1. F-Si-CH$_2$-Si(NH)(O)-H surface dimer at +2% strain: VASP (PBE, half hole) ΔE$_B$(N 1s) -0.62 eV, right-atom Si 2p BE shift 2.30 eV
2. YAlO$_3$ (yttrium orthoaluminate) [Pnma, #62]: DD-r²SCANH with spin-orbit coupling computed bandgap 8.64 eV
3. TiN$_2$ (titanium dinitride) [I4/mcm, #140], (112) slab: DFT (PBE) work function Φ 3.60 eV
4. CaPd$_5$ [P6/mmm, #191]: r2SCAN meta-GGA density ρ 8.85 g/cm3, energy above the lowest-energy combination of other phases 8 meV per atom, crystal binding energy relative to isolated atoms 4.14 eV per atom, N(E$_F$) 0.89 per eV per atom
5. TiC on 2.1 nm HfO2 and 0.5 nm SiO2, cap plane with 2 Zr, oxygen plane with 3 vacant, contact plane with 4 vacant, second plane with 2 N and 1 O: drift-diffusion with the PBEsol/HSE06 barrier V$_{GS}$(th) 0.284 V
6. H3CO–Si(O)(O)–Si–F dimers at −1% strain: DFT (PBE) E$_{strain}$ + E$_{steric}$ 0.86 eV per dimer, ionization energy 4.65 eV
7. Li$_2$PdCl$_6$ [C2/m, #12]: r²SCAN+rVV10 density ρ 2.96 g/cm3, energy above the lowest-energy combination of other phases -50 meV per atom, crystal binding energy relative to isolated atoms 3.04 eV per atom
8. SiO2: α-quartz with 1 N and 1 O added, in charge state −2, structure 654e98: our DFT code (PBEsol) relative energy (starting structure = 0) -0.54 eV
9. VCr [Pm-3m]: r2SCAN meta-GGA density ρ 6.70 g/cm3, energy above the lowest-energy combination of other phases 29 meV per atom, crystal binding energy relative to isolated atoms 4.05 eV per atom, N(E$_F$) 0.96 per eV per atom
10. Zn$_2$ThGe$_4$O$_{12}$ [R$\bar{3}$, #148]: HSE06 hybrid DFT formation energy -2.03 eV per atom
11. cubic lanthanum dihydride(111): r²SCAN+rVV10 specific surface energy 0.80 J/m2
12. U$_2$N$_2$Te [P$\bar{3}$m1, #164]: r2SCAN meta-GGA V/N 19.5 Å³ per atom [observed: U2N2Te (I4/mmm): volume 19.73 Å³/atom (diffraction)]
13. −0.5% strained surface of H–Si–S–Si(O)–OCH$_3$ dimers: DFT (PBE) E$_{strain}$ + E$_{steric}$ 0.85 eV per dimer, ionization energy 4.23 eV
14. beryllium-doped GaAs (10^16.8 cm⁻³) codoped with selenium (10^19.5 cm⁻³) and grown at T = 900 °C with anion share 1: VASP (PBEsol) base-10 logarithm of the hole concentration per cm³ 3.879, log10 of the compensating charge density in e/cm³ 19.5, supersaturation expressed as a chemical potential difference 0.0818 eV
15. La3C2N2 [C2/m], (111) surface: r²SCAN+rVV10 specific surface energy 0.96 J/m2
16. YBiO$_2$Cl$_2$(001) [Imma, #74]: r²SCAN+rVV10 IP from the functional used for the slab 7.53 eV, electron affinity χ at the slab's level of theory 3.28 eV
17. TlSbF8 [P-1]: r²SCAN+rVV10 (remark: or more) largest principal effective mass of holes 50 m_e
18. WS$_2$ containing 10^19.7 Nb atoms/cm³, grown at 800 °C and anion richness 0.88 (0 = anion-poor, 1 = anion-rich): VASP (PBEsol with hybrid band edges) base-10 logarithm of the hole concentration per cm³ 18.52, acceptor level above the valence band maximum 0.186 eV, decimal logarithm of the solubility in atoms per cubic centimetre 20.40, supersaturation expressed as a chemical potential difference -0.436 eV
19. MgInIO$_6$ [P4$_2$nm, #102]: G0W0@r²SCAN computed G0W0 band gap 3.62 eV
20. HfRuGe [P$\bar{6}$2m, #189]: r2SCAN meta-GGA total magnetic moment per atom 0.00 μB per atom
21. Ta2NbBi [Pmm2], no spin: r²SCAN+rVV10 density ρ 12.65 g/cm3, crystal binding energy relative to isolated atoms 6.48 eV per atom, N(E$_F$) 0.968 per eV per atom
22. In in a dilute Ag–In alloy at 445 °C and −0.5 GPa: DFT (PBEsol) (remark: positive pressure is hydrostatic tension) binding energy of a vacancy to the solute 0.0969 eV, activation barrier for impurity exchange with a neighbouring vacancy 0.490 eV
23. Zn$_2$AlAsO$_6$ [R3, #146]: r2SCAN meta-GGA V/N 9.6 Å³ per atom
24. W$_2$MoC$_3$(11$\bar{2}$0) [R32, #155]: RPBE RPBE E$_{ads}$(N$_2$, molecular) -1.14 eV
25. RbGaO$_2$ [I$\bar{4}$2d, #122]: r2SCAN meta-GGA formation energy -2.01 eV per atom
26. PbSO3 [P21/m], (001) surface: r²SCAN+rVV10 specific surface energy 0.43 J/m2
27. Tl$_2$AlSe$_2$Br [Cccm, #66]: r²SCAN+rVV10 total magnetic moment per atom 0.00 μB per atom
28. GaAs–GaP alloy (50% GaP) doped with Zn to 10^19.25 cm⁻³, grown at 800 °C, anion share 0.45 and a hydrogen partial pressure of 10^−1 bar, with a post-growth anneal at 550 °C: HSE (33% exact exchange) defect energies in mass action base-10 logarithm of the hole concentration per cm³ 19.25, decimal logarithm of the solubility in atoms per cubic centimetre 19.45, supersaturation expressed as a chemical potential difference -0.0807 eV
29. CsCo$_2$O$_4$ [I$\bar{4}$, #82]: r²SCAN+U V/N 19.6 Å³ per atom
30. CaYAlO$_4$ (CALYO) [I4mm, #107]: r2SCAN meta-GGA density ρ 4.67 g/cm3, energy above the lowest-energy combination of other phases 16 meV per atom, crystal binding energy relative to isolated atoms 6.53 eV per atom
31. cubic antiperovskite Ca$_3$SbN, ion: Ca, by: vacancy: the learned potential PET-MAD (on structures that it relaxed and DFT didn't) MLIP energy barrier for calcium migration via the vacancy mechanism 0.90 eV, activation energy for calcium migration in all three dimensions by the vacancy mechanism, from a machine-learned interatomic potential 0.90 eV
32. Ca$_2$BiI [C2/m, #12]: HSE06 hybrid DFT computed bandgap 1.58 eV